First-principles data

TiMnCu2Sn2 (P3m1) was studied in r2SCAN meta-GGA, where its largest atomic moment equals 4.07 μB, its magnetisation equals 0.52 T, its size of the spin polarisation at Fermi level equals 30 % and its lead of parallel spins over the best other order equals 31 meV per magnetic atom.
Within PBE+D3, antimony pentachloride (SbCl5) (C2/m) is found to have a density of 2.93 g/cm³.
manganese chromate (MnCrO4) (Cmcm) (double counting: following, kelvin: 600) was studied in PBEsol+DMFT at 600 K, where its magnetic ions' share of the states at the poorer edge of the gap by DMFT, taken as 0 if there is no gap or a wide band sets it equals 3 % and its mean lasting moment of the Mn atoms by DMFT equals 4.7 μB.
Within HSE06 hybrid DFT, NaLa(CO3)2 (Pmc2_1) is found to have a magnetic moment of 0.00 μB/atom.
Within r²SCAN+U, AgNiF3 (R-3) is found to have a density of 5.52 g/cm³.
Within r²SCAN+U, NaCuNiF6 (R3) is found to have a density of 4.01 g/cm³.
cesium dichloroiodide (CsICl2) (R-3m) was studied in HSEsol, where its formation energy equals -1.22 eV/atom. In experiments on it, the formation enthalpy is -1.324 eV/atom (powder, reaction calorimetry with aqueous silver nitrate).
cesium dihydrogen arsenate (CsH2AsO4) (P2_1) was studied in r2SCAN meta-GGA, where its formation energy equals -1.46 eV/atom.
Cs2AgSb (Cmcm) was studied in r2SCAN meta-GGA, where its volume equals 42.5 Å³/atom.
LiYZnAs2 (P3m1) was studied in HSE06 hybrid DFT, where its calculated least direct gap equals 1.66 eV.
Cs2LiAsO4 (Cmc21) was studied in DFT (PBE), where its formation energy equals -1.76 eV/atom.
PbCrO(BO3) (Pnma) was studied in r²SCAN+U, where its magnetic moment equals 0.00 μB/atom.
KNa5O3 (P21/m) was studied in DFT (PBE), where its volume equals 15.9 Å³/atom.
ammonium bromide (NH4Br) (P4/nmm) was studied in DFT (PBE), where its density equals 2.13 g/cm³, its energy above competing phases equals -239 meV/atom and its cohesive energy equals 3.16 eV/atom. In the lab, NH4Br (solid, Pm-3m) shows a density of 2.44 g/cm³ (single crystal, 298 K).
NaTlFe2O6 (P2_1/m) was studied in r²SCAN+U, where its density equals 6.79 g/cm³ and its states at Fermi level equals 0.133 per eV per atom.
Within DFT (PBE), MgZrRu2 (Fm-3m) is found to have a density of 8.10 g/cm³, an energy above competing phases of 93 meV/atom, a cohesive energy of 5.59 eV/atom and a states at Fermi level of 0.99 per eV per atom.